Computed values

* Fm-3m SrO(100) on Cmc21 Y3GaO6(110): r2SCAN+rVV10 with HSE06 band edges valence band offset E<sub>v</sub>(SrO) − E<sub>v</sub>(Y<sub>3</sub>GaO<sub>6</sub>) 1.14 eV, conduction band offset E<sub>c</sub>(SrO) − E<sub>c</sub>(Y<sub>3</sub>GaO<sub>6</sub>) 0.481 eV
* R-3m RbLaS2 (0001)/P63/mmc MoS2 (0001) interface: r2SCAN+rVV10 work of separation (WoS) 0.249 J m⁻², minimum distance across the interface d<sub>min</sub> 3.41 Å, interfacial dipole shift -2.30 eV
* monolayer SnS<sub>2</sub> stacked on monolayer WSeS: r2SCAN+rVV10 with HSE06 band edges conduction band offset E<sub>c</sub>(SnS<sub>2</sub>) − E<sub>c</sub>(WSeS) -0.905 eV
* P63/mmc Ti2AlN(0001) on I-42d ZnSiAs2(110), fit 2: r2SCAN+rVV10 (remark: this method failed a lab check: work of separation) work of separation (WoS) 3.23 J m⁻²
* tetragonal ZrSiO<sub>4</sub>(110) grown on tetragonal MnF<sub>2</sub>(101): r2SCAN+rVV10 work of separation (WoS) 1.38 J m⁻², minimum distance across the interface d<sub>min</sub> 2.04 Å, interfacial dipole shift 1.53 eV
* film of tetragonal ZnAl<sub>2</sub>Te<sub>4</sub>(100) on rhombohedral KYS<sub>2</sub>(10-14): r2SCAN+rVV10 with HSE06 band edges valence band offset E<sub>v</sub>(ZnAl<sub>2</sub>Te<sub>4</sub>) − E<sub>v</sub>(KYS<sub>2</sub>) -0.528 eV, conduction band offset E<sub>c</sub>(ZnAl<sub>2</sub>Te<sub>4</sub>) − E<sub>c</sub>(KYS<sub>2</sub>) -1.58 eV
* AlGaAs (81.25% Al)/AlGaAs (25% Al) heterojunction, strained to GaAs (001): HSE06 with spin–orbit coupling conduction band offset E<sub>c</sub>(Al<sub>0.25</sub>Ga<sub>0.75</sub>As) − E<sub>c</sub>(Al<sub>0.8125</sub>Ga<sub>0.1875</sub>As) -0.0134 eV, valence band offset E<sub>v</sub>(Al<sub>0.8125</sub>Ga<sub>0.1875</sub>As) − E<sub>v</sub>(Al<sub>0.25</sub>Ga<sub>0.75</sub>As) -0.330 eV, calculated bandgap of Al<sub>0.8125</sub>Ga<sub>0.1875</sub>As 1.97 eV, calculated bandgap of Al<sub>0.25</sub>Ga<sub>0.75</sub>As 1.62 eV
* R-3m RbSmSe2(10-14) on P4mm BaTiO3(100): r2SCAN+rVV10 with HSE06 band edges (remark: 4f levels left out) valence band offset E<sub>v</sub>(RbSmSe<sub>2</sub>) − E<sub>v</sub>(BaTiO<sub>3</sub>) 2.29 eV, conduction band offset E<sub>c</sub>(RbSmSe<sub>2</sub>) − E<sub>c</sub>(BaTiO<sub>3</sub>) 1.52 eV
* beta-K2SO4-type Cs<sub>2</sub>SeO<sub>4</sub> [#62]: r2SCAN+rVV10 K<sub>0</sub> 29 GPa
* cubic ZrRu(110) grown on cubic HfRu(110): r2SCAN+rVV10 work of separation (WoS) 5.44 J m⁻², minimum distance across the interface d<sub>min</sub> 2.79 Å, ΔΦ (ZrRu relative to HfRu) -0.137 eV
* cubic Ag(111) grown on orthorhombic SnWO<sub>4</sub>(010): r2SCAN+rVV10 (remark: this method failed a lab check: work of separation) work of separation (WoS) 0.573 J m⁻²
* hexagonal Ta<sub>2</sub>AlC(0001) grown on cubic ZrOS(110): r2SCAN+rVV10 minimum distance across the interface d<sub>min</sub> 2.29 Å, interfacial dipole shift 0.726 eV
* F-43m CuBr(100) on Cmcm Sr3Sn2O7(100): r2SCAN+rVV10 work of separation (WoS) 0.798 J m⁻², minimum distance across the interface d<sub>min</sub> 1.85 Å, interfacial dipole shift 2.46 eV
* Zr<sub>2</sub>Ag<sub>3</sub> [#129]: r2SCAN shear modulus G 46 GPa, Young's modulus 123 GPa
* Pd/InGaAs<sub>2</sub>(110) interface: r2SCAN with HSE06 band edges (remark: this method failed a lab check: a barrier's change between two contacts on one III–V crystal; this method failed a lab check: a barrier's change between two nitrides or other such compounds on Si or Ge) Schottky barrier to the conduction band 0.0690 eV, Schottky barrier to the valence band 0.450 eV
* film of hexagonal MoS<sub>2</sub>(0001) on cubic CsPbF<sub>3</sub>(110): r2SCAN+rVV10 with HSE06 band edges valence band offset E<sub>v</sub>(MoS<sub>2</sub>) − E<sub>v</sub>(CsPbF<sub>3</sub>) -0.873 eV, conduction band offset E<sub>c</sub>(MoS<sub>2</sub>) − E<sub>c</sub>(CsPbF<sub>3</sub>) -2.19 eV
* interface between Ga(010) and YVO<sub>4</sub>(100) (zircon type): r2SCAN+rVV10 interfacial separation 1.73 Å
* film of hexagonal YInO<sub>3</sub>(11-20) on cubic GaAs(110): r2SCAN+rVV10 with HSE06 band edges valence band offset E<sub>v</sub>(YInO<sub>3</sub>) − E<sub>v</sub>(GaAs) -2.49 eV, conduction band offset E<sub>c</sub>(YInO<sub>3</sub>) − E<sub>c</sub>(GaAs) -0.218 eV
* YAs/Ga<sub>2</sub>AsSb(001) interface: r2SCAN with HSE06 band edges (remark: this method failed a lab check: a barrier's change between two contacts on one III–V crystal; this method failed a lab check: a barrier's change between two nitrides or other such compounds on Si or Ge) Schottky barrier to the conduction band 0.308 eV, Schottky barrier to the valence band 0.103 eV
* hexagonal K<sub>3</sub>P(10-10) grown on cubic InP(110): r2SCAN+rVV10 work of separation (WoS) 0.742 J m⁻², minimum distance across the interface d<sub>min</sub> 2.55 Å, interfacial dipole shift -1.96 eV
* film of cubic K<sub>2</sub>PdCl<sub>6</sub>(111) on hexagonal MoSe<sub>2</sub>(0001): r2SCAN+rVV10 with HSE06 band edges valence band offset E<sub>v</sub>(K<sub>2</sub>PdCl<sub>6</sub>) − E<sub>v</sub>(MoSe<sub>2</sub>) -1.62 eV, conduction band offset E<sub>c</sub>(K<sub>2</sub>PdCl<sub>6</sub>) − E<sub>c</sub>(MoSe<sub>2</sub>) -0.885 eV
* P63/mmc Sm(0001) on Im-3m W(110): r2SCAN+rVV10 work of separation (WoS) 3.44 J m⁻², minimum distance across the interface d<sub>min</sub> 2.87 Å, ΔΦ (Sm relative to W) -1.60 eV
* orthorhombic Sr<sub>3</sub>P<sub>4</sub>(010) grown on orthorhombic BaAu<sub>2</sub>P<sub>4</sub>(111): r2SCAN+rVV10 minimum distance across the interface d<sub>min</sub> 2.27 Å, interfacial dipole shift -0.767 eV
* cubic LaSb(100) grown on TiSi<sub>2</sub>(010) (Cmcm): r2SCAN+rVV10 work of separation (WoS) 1.61 J m⁻², minimum distance across the interface d<sub>min</sub> 2.62 Å, ΔΦ (LaSb relative to TiSi<sub>2</sub>) 0.147 eV
* film of monoclinic TiS<sub>3</sub>(10-1) on cubic Rb<sub>2</sub>S(110): r2SCAN+rVV10 with HSE06 band edges valence band offset E<sub>v</sub>(TiS<sub>3</sub>) − E<sub>v</sub>(Rb<sub>2</sub>S) 0.157 eV, conduction band offset E<sub>c</sub>(TiS<sub>3</sub>) − E<sub>c</sub>(Rb<sub>2</sub>S) -1.72 eV
* hexagonal CdSe(10-10) grown on cubic InSb(110): r2SCAN+rVV10 work of separation (WoS) 0.363 J m⁻², minimum distance across the interface d<sub>min</sub> 2.67 Å, interfacial dipole shift 0.383 eV
* 2H-WSe<sub>2</sub>: r2SCAN+rVV10 cell volume per atom 20.7 A^3/atom [experiment: volume 20.26 Å³/atom (diffraction)]
* Fm-3m CoSi2(111) on R-3m Bi2Te2S(0001): r2SCAN+rVV10 minimum distance across the interface d<sub>min</sub> 2.70 Å, interfacial dipole shift 0.854 eV
* monolayer CaFI stacked on monolayer Mo<sub>0.25</sub>W<sub>0.75</sub>Te<sub>2</sub>: HSE06 with r2SCAN's spin-orbit shift calculated bandgap of Mo<sub>0.25</sub>W<sub>0.75</sub>Te<sub>2</sub> 1.22 eV, calculated bandgap of CaFI 5.25 eV
* hexagonal WN(0001) grown on hexagonal MoS<sub>2</sub>(0001): r2SCAN+rVV10 (remark: this method failed a lab check: work of separation) work of separation (WoS) 1.72 J m⁻²
* interface between TiN(001) and LaScO<sub>3</sub>(100) (orthorhombic perovskite type): r2SCAN+rVV10 with HSE06 band edges Schottky barrier to the conduction band 1.64 eV
* AlGaAs (43.75% Al)/SiGe (87.5% Ge) heterojunction, strained to GaAs (110): HSE06 with spin–orbit coupling (remark: this method failed a lab check: barrier for electrons) conduction band offset E<sub>c</sub>(Si<sub>0.125</sub>Ge<sub>0.875</sub>) − E<sub>c</sub>(Al<sub>0.4375</sub>Ga<sub>0.5625</sub>As) -0.361 eV